Computed values

Crystal & Space group & Case & Method & Remark & Result & experiment \\
\hline
O vacancy decorated with 2 H atoms near the amorphous HfO2/amorphous InGaZn4O7 interface & - & 1.0 Å into the amorphous HfO2 from interface 1 & HSE06 & one site in one model; the defect moves or rebonds away from this site; a lower structure may be missing; a nearby site is lower; a lower state of another sort isn't counted; not checked against measurements & EB (positive = exothermic binding) from 2 atomic H, same charge +2 on both sides of the reaction 3.64 eV & - \\
Ta substituting for Si at the Σ11 (113)[1-10] symmetric tilt grain boundary in fluorite CoSi2 & - & 1.07 solute atoms per nm² & r2SCAN & - & min. Ta-Co interatomic distance, d_min 2.38 Å; min. Ta-Si interatomic distance, d_min 2.62 Å; expansion normal to the boundary relative to the clean boundary 0.04 Å & - \\
Zr(NMe2)4 adsorbed on hydroxylated α-Al2O3(0001), with 15.3 bridging OH per nm² & - & coverage 0.73 per nm², intact & RPBE-D3//r²SCAN+rVV10 & not checked against measurements & energy of adsorption, negative when adsorption is favorable -1.55 eV & - \\
reaction NSi2H6(g) + e⁻ → SiH3N(g) + SiH3⁺(g) + 2e⁻ & - & parent molecule: disilylaminyl radical & ωB97M-V//ωB97X-D3(BJ) & not checked against measurements & 0 K thermochemical limit for the reaction 12.05 eV & - \\
Ti2Cu & I4/mmm & - & PBEsol & - & a 2.898 Å; lattice constant c 10.601 Å & a = 2.944, c = 10.786 Å \\
gas-phase dissociation Nb(O)Me2 → Nb(O)Me + CH3 & - & - & B2GP-PLYP-D3(BJ)//ωB97X-D3(BJ) & not checked against measurements & D_0 2.97 eV & - \\
gaseous triethylarsine (AsEt3) & - & C atom (bonded to 3 H and C; one of 3 alike), isolated molecule & PBEsol ΔSCF on r²SCAN+rVV10 geometries & its lab check passed, but lacked some of these elements & C 1s binding energy (referenced to the vacuum level, calibrated to one measured line) 290.48 eV; C 1s core-level shift with respect to C bound to 4 H atoms in gaseous CH4 -0.36 eV & - \\
L12 ScIr3 & Pm-3m & - & HSE06 & not checked against measurements & SF, summed over both spins 42.2 Å⁻²; mean Fermi velocity vF 6.69 ×10⁵ m/s; N(EF) 0.779 states/(eV atom) & - \\
unsupported (001) nanosheet comprising 6 cationic layers of orthorhombic Pca21-HfO2 & - & polar axis c, with 2 × (O replaced by 2 F) on each face per 26 Å² cell, faces named by its polarization as cut & r²SCAN on r²SCAN+rVV10 geometries & not checked against measurements; the film left that phase as it relaxed, and what it became depends on the search & area-normalized excess energy ΔE/2A (average of both faces, relative to the crystal and free HF and H2O at 0 K) -1.622 J m⁻²; energy with respect to the bulk monoclinic (P21/c) phase and isolated HF and H2O molecules at 0 K -380.4 meV per cation; vacuum level of the positively polarized surface relative to the negatively polarized surface 0.00 eV & - \\
CuAl2 & I4/mcm & randomly placed interstitial C atoms, 6.2 per 100 lattice sites & PBEsol & - & N(EF) 0.29 states/(eV atom) & - \\
the reaction CH3N(C)CH2CNCH3* → CH3N(C)CH2CNCH2* + H* on Co(0001) & - & - & rev-vdW-DF2 & - & breaking C-H bond distance at the TS 1.53 Å; TS imaginary mode frequency with a frozen slab (absolute value) 955 cm⁻¹; Bader charge on the adsorbate in the transition state (net) -0.96 e; zero-point energy correction to the forward activation energy -0.16 eV & - \\
tetragonal SnO & - & chlorine in an interstitial position (Cl_{i}) & HSE06 + a hydrogenic model with r²SCAN's band mass & an unsure finite-size correction; a lower state may be missing; this method missed its lab check & (+/0) CTL above the VBM 0.33 eV; (+/0) CTL below the CBM 0.01 eV & - \\
elementary step SiH2N(CH3)2* → SiHN(CH3)2* + H* on the Ni-terminated (100) surface of δ-Ni2Si (axes b < a < c) & - & - & rev-vdW-DF2 & this method missed its lab check & Ea from the adsorbed reactant 0.25 eV & - \\
InGaZnO4 in a low-density amorphous state at 5.24 g/cm³ & - & Ga atom (bonded to 4 O; 3.78 Å from the defect) at interstitial H (charge +1; as a hydroxyl; nearest metals In at 2.6 Å, Zn at 2.7 Å, Zn at 2.7 Å, Zn at 2.7 Å and Ga at 3.3 Å) & HSE06 on r²SCAN geometries & such values missed their lab check; a learned potential made the glass & gallium-71 quadrupolar coupling C_Q 13.9 MHz & - \\
gaseous InF3(C2H4) & - & name: (ethylene)trifluoroindium & ωB97M-V//ωB97X-D3(BJ) & - & energy of the optimised, rearranged cation relative to the vertically ionised molecule -2.10 eV; E(anion, optimized) − E(anion, neutral geometry) -1.49 eV & - \\
diamond cubic Si & Fd-3m & Al on Si's site next to interstitial O, charge 0, spin 1/2, about Cs symmetry, nucleus: Si with 4 Si at 2.31 to 2.36 Å, 2.31 Å from the atom with the most spin & DD-PBE0 on HSE06 geometries & this charge is never the stable one; probably depends on the cell's size; sensitive to the k-mesh; rough, as it's sensitive to the k-mesh; the isotropic part lacks core polarization & isotropic hyperfine constant a(²⁹Si) -2.40 MHz; A_dip(²⁹Si) (A∥ = A_iso + 2A_dip) -4.11 MHz & - \\